At the GGA-PBEsol level, a neutral Ge vacancy (V_Ge) in SnGeSi6 in P3m1 (32-atom cell) shows a density of states N(E) averaged over approximately E_F ± 0.4 eV of 0.178 states/eV per atom. According to DFT-LDA, Se substituting for Bi in Ba4PBiO in I4mm (1 in 5) (remark: doubtful: it includes the strain energy of another functional's geometry) has a ΔE_sub of -1.19 eV. At the GGA-PBEsol level, a neutral In vacancy (V_In) (site 2 of 2) in Mn-Pt-In compound MnPt12In3 in P4/mmm (32-atom cell) shows an average outward displacement of the defect's nearest neighbors of -0.062 Å and a maximum host-atom displacement of 0.110 Å. At the r²SCAN level, the (1 0 0) surface plane of Rh-Cu compound Rh3Cu in I4/mmm (7.5 Å film) shows a ⟨d_NN⟩ of 2.601 Å, a slab thickness between the outermost nuclei of 5.623 Å and a minimum distance between any two atoms of 2.591 Å. At the r²SCAN level, neutral antisite Ge on the Si sublattice (Ge_Si) (next to 3 Ge and 1 Si) in Ge7Si3C4 in Cm (42-atom cell) shows an average outward displacement of the defect's nearest neighbors of 0.037 Å and a maximum host-atom displacement of 0.039 Å. At the HSE level, an Al substitutional on Si (Al_Si) in Hf3Si2 (hafnium silicide) in P4/mbm (1 in 12) shows a ΔE_sub of 1.31 eV. According to HSE, a free-standing 2D crystal of ScSb3Se4Te2 in Cm (2 layers) has a computed VBM–CBM gap of 0.38 eV. According to r²SCAN, Na2Li2NpO5 (sodium lithium neptunium oxide) in Cm has a heat of formation of -2.51 eV/atom. At the HSE level, an In substitutional on Zn (In_Zn) in Hg3ZnSTe3 in R3m (1 in 4) shows a computed largest energy gap near the Fermi level of 0.347 eV and a computed electronic gap between occupied and empty levels of 0.000 eV. At the r2SCAN+D3(BJ)-ATM level, a sheet of WMoSSe3 in P21/m (2 layers) shows a computed VBM–CBM gap of 1.34 eV. According to SCAN+rVV10, the (0001) surface plane of Co-Au-Sn compound Co2AuSn4 in R-3m (9.0 Å film) has a density of states N(E) averaged over approximately E_F ± 0.2 eV of 0.486 states/eV per atom. At the HSE06+D3(BJ) level, a vanadium substitutional on Mo in ZnTeMoO6 in P21212 (1 in 4) shows a computed largest energy gap near the Fermi level of 2.674 eV, a computed electronic gap between occupied and empty levels of 1.131 eV, a total spin magnetic moment of the cell of 1 Bohr magnetons and a largest atomic spin magnetic moment of 0.236 Bohr magnetons. At the N12-SX level, the (0 1 0) surface plane of Mg2CdSe3 (magnesium cadmium selenide) in Cc (6.3 Å film) shows an electron affinity χ of 3.14 eV. Experiment gives BaCuBi (P63/mmc) a volume of 30.43 Å³/atom (diffraction). At the r²SCAN level, BaCuBi in P-6m2 shows a mean atomic volume of 30.9 Å3/atom. At the HSE06@PBE level, a free-standing 2D crystal of BiSb3SeTe5 in Cm (1 layer) shows a computed E_g^dir of 1.260 eV. At the HSE level, the Ta-Nb-Au compound Ta4NbAu in Amm2 shows a computed VBM–CBM gap of 0.00 eV.